First-principles data

HSE06@PBE predicts that Ba3AsPO8 [R3m, #160] (uniaxial strain ε = +4.5% along [0001]) has a calculated band-gap energy of 6.2 eV.
DFT-LDA gives ScZrCo2In [Cmmm, #65] (at a pressure of 7.5 GPa) (remark: doubtful) a shortest Co–neighbor distance in the first coordination shell of 2.335 angstrom.
DFT-LDA predicts that In4SbP3 [P-43m, #215] ((001) plane strained biaxially by +2.4%) (remark: without LO-TO splitting) has a highest-frequency Γ mode without LO–TO splitting of 297 cm-1.
PBE+D3(BJ) gives Nb3VSe8 [P3m1, #156] (sheared by +1.12% between the [0001] and [1-100] axes) a net magnetization of 0.1 Bohr magnetons per atom.
PBE+D3(BJ) gives Ga2TeSe [P6_3mc, #186] (remark: without LO-TO splitting) a highest-frequency Γ mode without LO–TO splitting of 288 cm-1.
In experiments on unstrained GaN (wurtzite, P63mc), the band gap is 3.42 eV (300 K). HSE06@PBE predicts that wurtzite GaN [P63mc] (+3% biaxial strain in the (0001) plane) has a calculated band-gap energy of 2.5 eV.
DFT (PBE) gives V2S5 [Pmmn, #59] (at a pressure of 1.5 GPa) a calculated Eg^dir of 0.551 eV.
DFT-LDA gives W3MoSe8 [Pmm2] (remark: doubtful) a me* of 0.70 m₀.
LDA (VWN) predicts that PtNi3Pb4 [R3m, #160] has a calculated band-gap energy of 0.0 eV.
DFT (PBEsol) gives CdZn2Te3 [P3m1] (at 2 GPa) a calculated band-gap energy of 0.8 eV.
SCAN gives BaPbCl6 [R-3m, #166] (remark: doubtful: it includes the strain energy of another functional's geometry) a heat of formation of -1.5 eV per atom.
In experiments on LiCl (NaCl structure, Fm-3m), the band gap is 9.4 eV. PBE0 gives LiCl [I4/mmm, #139] a calculated band-gap energy of 7.8 eV.
When Ge (Fd-3m) is measured, the volume is 22.64 Å³/atom (298 K, diffraction). LAK predicts that 4H-Ge [P63/mmc] has a volume of 24 Å³ per atom.
SCAN gives ZrSi5C3Ge3 [Pm, #6] (at a pressure of 4 GPa) an average DOS within approximately ±0.4 eV of the Fermi level of 0.266 states/eV per atom.
DFT (PBEsol) gives CdZnTe2 [P3m1] (+0.75% uniaxial strain along [11-20]) a lowest zone-center optical phonon frequency (negative if imaginary) of 32.48 cm-1.
rev-vdW-DF2 predicts that WRe3Te8 [Imm2] has an average DOS within approximately ±0.4 eV of the Fermi level of 0.523 states/eV per atom.
DFT (PBE) predicts that Pb4Nb2O9 [P-3m1, #164] (at a pressure of 2 GPa) has a volume of 16 Å³ per atom.
DFT (PBEsol) gives a sheet of NbS2 a work function Φ of 5.4 eV.
PBE+D3(BJ) predicts that TiMoS2Te2 [P-6m2, #187] ((0001) plane strained biaxially by +0.75%) has an average DOS within approximately ±0.2 eV of the Fermi level of 0.647 states/eV per atom, a spin polarisation in the vicinity of the Fermi level of 33.64 %, a largest atomic spin magnetic moment of 0.207 μ_B, a total energy per atom referenced to zero strain of 1.019 meV/atom and a mean in-plane stress σ∥ (positive = tensile) of 1.125 GPa.
In the lab, Al0.5In0.5N (alloy, wurtzite, P63mc) shows an optical gap of 2.56 eV (film, sputtered on sapphire, degenerate n-type 10^20-10^21 cm-3, Burstein-Moss shifted). GLLB-SC gives InAlN2 [P3m1, #156] (+2% biaxial strain parallel to (11-20), zero out-of-plane strain) a calculated Eg^dir of 1.738 eV.
DFT (PBEsol) predicts that a sheet of Cu2SeTe has a heat of formation of 0.0 eV per atom.
DFT (PBE) gives Sc3Al2N5 [R-3m, #166] ((0001) plane strained biaxially by +1.6%) a calculated band-gap energy of 0.5 eV.
MACE-MPA-0 (machine-learned potential) gives Ag2GeO2 [C2/c] a bulk elastic modulus of 51 GPa.
r2SCAN meta-GGA gives Sc3InN4 [C2/m, #12] ((001) plane strained biaxially by +2.25%) a reciprocal of the direction-averaged inverse hole effective mass of 0.601 m₀.